| Formula | Symmetry | System | Functional | Remark | Result | expt. |
|---|---|---|---|---|---|---|
| (010)-oriented KMnF4 surface | P2_1/c | 7.7-Å-thick slab | DFT-r2SCAN | - | E_surf 0.36 J m-2 | - |
| (001)-oriented Li3Ba2NbN4 surface | C2/c | 9.6-Å-thick slab | DFT-HSE06 | - | theoretical E_gap 2.35 eV | - |
| (11-20)-oriented Sc4RhAu2Ag surface | R-3m | 11.8-Å-thick slab | DFT (LDA) | - | work function φ 3.24 eV | - |
| Cu3SbSe4 | P-43m | I substituting for Se, 1 in 16 | r²SCAN+SOC | - | density of states within about 0.4 eV of the Fermi energy 0.413 states/eV per atom | - |
| Nb6W | C2/m | - | PET-OMAD-S (machine-learned potential) | - | V/N 17.3 Å^3/atom | - |
| SbS2 | C2/m | - | optB88-vdW | - | theoretical largest Eg near the Fermi energy 1.067 eV; theoretical highest occupied to lowest unoccupied eigenvalue gap 1.067 eV | - |
| MgO | P63mc | (11-20) surface, 8.1 Å film | SCAN | - | ionization potential (IP) 5.78 eV | MgO (Fm-3m): ionisation energy = 6.7 eV (MIES) |
| Ca2Au3Bi | P6/mmm | - | DFT-PBEsol | doubtful | density of states within about 0.4 eV of the Fermi energy 0.374 states/eV per atom | - |
| ScZr3Pd12 | P4/mmm | neutral zirconium on the palladium site (ZrPd) (site 1 of 5), 32-atom supercell | DFT-r2SCAN | - | density of states within about 0.4 eV of the Fermi energy 0.319 states/eV per atom | - |
| Sc6C2Bi3 | I4/mmm | (101) surface, 8.7 Å film | DFT-r2SCAN | - | theoretical E_gap 0.00 eV | - |
| (110)-oriented Pt5Cu surface | C2/m | 10.7-Å-thick slab | WC | - | work function φ 5.29 eV | - |
| tetragonal Pt3Al | P4/mbm | beryllium dopant on a platinum site (BePt) (site 3 of 3), on 1 of 24 sublattice sites | DFT-PBEsol | - | density of states within about 0.4 eV of the Fermi energy 0.480 states/eV per atom | - |
| SrYGa | P4/nmm | neutral hydrogen interstitial defect (H_i), 24-atom supercell, referenced to the pure elements | r²SCAN+SOC | doubtful: it includes the strain energy of another functional's geometry | formation energy E_f -0.40 eV | - |
| YUO4 | I41/amd | W substituting for U, 1 in 4 | DFT-r2SCAN | - | net spin magnetization integrated over the cell 4 μ_B; largest local magnetic moment (spin contribution) 1.028 μ_B | - |
| ordered Hf0.75Zr0.25S0.5Se1.5 | Pm | ultrathin sheet, 1-layer-thick film | HISS | - | ionization potential (IP) 6.60 eV | - |
| Sr2SeBr2 | R-3m | ultrathin sheet, 3L | vdW-DF-C09 | - | cleavage energy Ecl 0.24 J m-2 | - |
| (001)-oriented CrSbS3 surface | Pnma | 12.5-Å-thick slab | mBEEF | - | ionization potential (IP) 5.67 eV | - |
| delafossite AgInO2 | R-3m | aluminum dopant on a silver site (AlAg), on 1 of 16 sublattice sites | OFR2 | - | theoretical largest Eg near the Fermi energy 0.202 eV | undoped AgInO2 (3-layer polytype, R-3m): band gap = 2.05 eV (powder, diffuse reflectance) |
| TiAl | I41/amd | (001) surface, 8.7 Å film | PET-MAD-S 1.6 (machine-learned potential) | - | E_surf 1.68 J m-2 | - |
| NaCa3Bi2H | Immm | (100) surface, 11.5 Å film | DFT-PBEsol | - | E_surf 0.89 J m-2 | - |
| (110)-oriented Ba4Mg5Y surface | P4/mmm | 5.8-Å-thick slab | DFT-r2SCAN | - | E_surf 0.48 J m-2 | - |
| ordered Ba0.5Sr1.5InGaO5 | P1 | - | rMS-RPBEl | doubtful: it includes the strain energy of another functional's geometry | energy relative to the composition-weighted average of Ba2InGaO5 and Sr2InGaO5 in their Ima2 forms 1.895 meV/atom | - |
| (100)-oriented Hf2Ga2Al surface | Fdd2 | 9.3-Å-thick slab | DFT-PBEsol | - | work function φ 4.07 eV | - |
| Rb2NaIrBr6 | P-3m1 | - | PET-OMAD-S+D3(BJ) (machine-learned potential) | - | C44 0.86 GPa; VRH Poisson's ratio 0.339; longitudinal sound speed in the polycrystalline material 1.961 km/s; transverse wave speed cT in a polycrystalline solid 0.967 km/s; Debye temperature ΘD from the average sound velocity 104.8 K | - |
| Fe6BSiGe | P-6 | - | DFT-PBEsol | - | V/N 10.7 Å^3/atom | - |
| (100)-oriented CaIrNiP2 surface | I-4m2 | 5.9-Å-thick slab | r²SCAN+rVV10 | - | work function φ 4.03 eV | - |
| CrRu3Pt2 | Pm | - | PET-OMat-S (machine-learned potential) | - | V/N 14.0 Å^3/atom | - |
| TaNbGe | Pnma | - | DFT-PBEsol | - | V/N 16.7 Å^3/atom | - |
| In9Sn2Bi | P4/mmm | neutral indium on the tin site (InSn), 24-atom supercell, referenced to the pure elements | rMS-RPBEl | doubtful: it includes the strain energy of another functional's geometry | formation energy E_f -0.01 eV | - |
| half-Heusler TiPtGe | F-43m | Bi substituting for Pt, 12.5% Bi | mTASK | doubtful: the moment doesn't fit the electron count, so bands are partly filled on this k-mesh | net spin magnetization integrated over the cell 3.889 μ_B; largest local magnetic moment (spin contribution) 0.987 μ_B | - |
| HgAl2S4 | I-4 | neutral mercury on the sulfur site (HgS), 35-atom supercell, referenced to the pure elements | GAM | doubtful: it includes the strain energy of another functional's geometry | formation energy E_f 4.06 eV | - |
| ordered GaP0.75As0.25 | Cc | neutral oxygen interstitial defect (O_i), 32-atom supercell, referenced to the pure elements | SCAN+rVV10 | doubtful: it includes the strain energy of another functional's geometry | formation energy E_f -1.63 eV | - |